| formula | space group | experiment | method | B0 [GPa] |
|---|---|---|---|---|
| TlBa₂NbO₆ | Fm-3m | - | DFT (r2SCAN) | 143 |
| sulvanite-type copper vanadium telluride | - | - | r2SCAN+rVV10 | 37 |
| LaNiC2 | Amm2 | - | DFT (PBEsol) | 149 |
| PdZr₈P₄Se₈ | R3m | - | DFT (r2SCAN) | 56 |
| sodium orthoborate (Na₃BO₃) | P2₁/c | - | DFT (r2SCAN) | 57 |
| barium metatantalate (BaTa₂O₆) | P-31m | - | DFT (r2SCAN) | 97 |
| Mg3Si4O10(O2) | Cc | - | r2SCAN+rVV10 | 71 |
| MgW₂O₆ | Pmn2₁ | - | r2SCAN+U | 141 |
| bismuth oxide (Bi₂O₃) | C2/m | Bi2O3 (alpha, monoclinic, P21/c): bulk modulus = 85.4 GPa (powder, 300 K, high-pressure synchrotron XRD) | r2SCAN+D4 | 60 |
| CsRbSiTe3 | P21/c | - | r2SCAN+rVV10 | 12 |
| U2V2O9(SeO4)2 | P-1 | - | r2SCAN+rVV10 | 27 |
| CeBC | Cmcm | - | DFT (r2SCAN) | 140 |
| RbKY2Ti2Sn2O12 | P21 | - | r2SCAN+rVV10 | 113 |
| Ti₄Ta₂Sn₃C₄ | R3m | - | DFT (r2SCAN) | 161 |
| CsLa₈Au₂Ge₂As₅Te₂ | P-3m1 | - | r2SCAN+rVV10 | 58 |
| CrTa₅S₄ | Aem2 | - | DFT (r2SCAN) | 120 |
| Ag8Ru8O27 | P1 | - | DFT (r2SCAN) | 139 |
| strontium plumbate (SrPbO₃) | R-3 | - | DFT (r2SCAN) | 105 |
| LaY₃Hf₂Ta₂N₁₀ | Pm | - | DFT (PBEsol) | 187 |
| Na₅(CN₂)₂ | C2/m | - | r2SCAN+rVV10 | 31 |
| RbLi11TaSb3S16 | P21 | - | r2SCAN+rVV10 | 27 |
| Mg₆MnVO₈ | Fm-3m | - | r2SCAN+U | 168 |
| Lu2Mn2O7 | Fd-3m | - | r2SCAN+U | 216 |
| Ni₇PdAl₂ | P4/m | - | DFT (r2SCAN) | 200 |